{"formula": "Ba2Cu2BiAs", "sg": "P-6m2", "case": "at a pressure of 1.5 GPa", "xc": "MGGAC", "computed bandgap energy [eV]": 0.0}
{"formula": "A15 V3Au", "sg": "Pm-3n", "case": "-1% uniaxial strain along [001]", "xc": "SCAN", "computed bandgap energy [eV]": 0.0, "expt.": "unstrained V3Au (A15, Pm-3n): band gap 0 eV (a metal, no gap)"}
{"formula": "hcp elemental ruthenium", "sg": "P63/mmc", "case": "+2.25% shear, axes [1-100] and [0001]", "xc": "SCAN", "computed bandgap energy [eV]": 0.0, "expt.": "unstrained Ru (P63/mmc): band gap 0 eV (a metal, no gap)"}
{"formula": "TaPd2Cu", "sg": "P4/mmm", "case": "with the lattice vectors of TaAu2Cu", "xc": "HSE06", "computed bandgap energy [eV]": 0.0}